| compound | symmetry | method | result | experiment |
|---|---|---|---|---|
| CsTlF4 | I4/mcm | DFT-HSE06 | calculated E_g^dir 4.09 eV | - |
| Li10Fe9O19 | P-1 | r2SCAN+U | calculated E_g^dir 0.53 eV | - |
| CoScF6 | R-3 | PBE0 | calculated E_g^dir 4.93 eV; volumetric mass density 3.04 g/cm^3 | - |
| ordered K1.5Na0.5O | P42/mcm | DFT-HSE06 | calculated E_g^dir 3.04 eV; volumetric mass density 2.40 g/cm^3; signed distance to the hull of all other phases (positive above) 45 meV atom⁻¹ | - |
| CuTaS3 | Pnma | r2SCAN+rVV10 | calculated E_g^dir 0.60 eV | optical gap 1.0 eV (roughly, at an unstated temperature, by diffuse reflectance, on a powder) |
| LiLaTiO4 | I-4 | DFT-HSE06 | calculated E_g^dir 5.78 eV | - |
| Rb2Pb(TeO3)2 | R-3m | DFT-HSE06 | calculated E_g^dir 4.05 eV | - |
| LiCuO2 | C2/m | r2SCANh | calculated E_g^dir 2.26 eV; volumetric mass density 4.63 g/cm^3; signed distance to the hull of all other phases (positive above) 29 meV atom⁻¹ | - |
| Mo2TeBr5 | C2/m | DFT-HSE06 | calculated E_g^dir 2.17 eV | - |
| Li5CuO3 | C2/m | DFT-HSE06 | calculated E_g^dir 3.42 eV | - |
| CaZnOS | R3m | r2SCANh | calculated E_g^dir 3.91 eV; volumetric mass density 3.67 g/cm^3; signed distance to the hull of all other phases (positive above) 20 meV atom⁻¹ | CaZnOS (P63mc): optical gap 4.5 eV (the peak of the host exciton's band, not its onset, at 10 K, by luminescence excitation spectroscopy, on a powder); CaZnOS (hexagonal, P63mc): density 3.66 g/cm³ (calculated from lattice parameters) |
| Li2YScO4 | P2/c | DFT-HSE06 | calculated E_g^dir 6.05 eV | - |